Task: estimate the r²SCAN result for Sr2AuGa3Sn4 in P-4m2.
Answer: real relative permittivity (n² − k²) at 633 nm 1.6 and ε2 at 633 nm 27

Q: What does r²SCAN give for BaAgSi in Immm?
A: The orbital-resolved DOS at EF for Ba 5d (eV⁻¹ per Ba atom) is 0.62, the orbital-resolved DOS at EF for Ag 4d (eV⁻¹ per Ag atom) is 0.052 and the orbital-resolved DOS at EF for Si 3p (eV⁻¹ per Si atom) is 0.72.

Q: What does r2SCAN+rVV10 give for thallium lead iodide (TlPbI₃) in Cmcm?
A: The energy spacing of the two uppermost valence bands is 0.10 eV.

When MgTe6O13 (R-3) is measured, the formation enthalpy is -2526 kJ/mol (at 298 K, by acid-solution calorimetry).
Q: What does r²SCAN give for MgTe₆O₁₃ in R-3?
A: The formation energy is -1.28 eV per atom.